B2NP in P-6m2, at 3 GPa
functional: LDA (VWN)
calculated smallest valence-to-conduction band gap at the same k-point: 0.341 eV

zinc-blende InP in F-43m
functional: PBE0
calculated smallest valence-to-conduction band gap at the same k-point: 2.003 eV
experiment: band gap = 1.35 eV (sphalerite, at Γ)

MgZn5O6 in P-4m2
functional: HSE06@PBE
calculated smallest valence-to-conduction band gap at the same k-point: 2.641 eV

Li2NaTlCl6 in Pmm2, at 4.5 GPa
functional: vdW-DF2
remark: doubtful: the gap is so narrow that the bands may be crossed or inverted
calculated smallest valence-to-conduction band gap at the same k-point: 0.269 eV

ordered Mg0.5Zn0.5O in Pmn21, under uniaxial strain of -1.5% in the [001] direction
functional: PBE+D3(BJ)
calculated smallest valence-to-conduction band gap at the same k-point: 1.766 eV
experiment: Mg0.5Zn0.5O (alloy, P63mc): band gap = 4.5 eV (film)

ScInSTe2, two-dimensional structure
functional: HSEsol
calculated smallest valence-to-conduction band gap at the same k-point: 1.741 eV

Ag3AsS3 in R3c, under uniaxial strain of -3% in the [0001] direction
functional: PBEsol
calculated smallest valence-to-conduction band gap at the same k-point: 1.419 eV
experiment: unstrained Ag3AsS3 (R3c): smallest direct gap = 2.17 eV (optical absorption)

MoS2, two-dimensional structure, uniaxial ΔL/L0 = +1.5% along the in-plane direction orthogonal to a shortest lattice vector
functional: WC
calculated smallest valence-to-conduction band gap at the same k-point: 1.726 eV

BiCs2AsO4 in C2
functional: PBEsol
calculated smallest valence-to-conduction band gap at the same k-point: 2.188 eV

ordered Cd0.2Mg0.8Se in I-4m2
functional: HSE06
calculated smallest valence-to-conduction band gap at the same k-point: 2.918 eV

WZ GaAs
functional: WC+SOC
calculated smallest valence-to-conduction band gap at the same k-point: 0.152 eV
experiment: GaAs (F-43m): band gap = 1.43 eV (bulk)

ordered Hf0.4Zr0.6S2, two-dimensional structure, +1.2% in-plane biaxial strain
functional: r2SCAN
calculated smallest valence-to-conduction band gap at the same k-point: 1.726 eV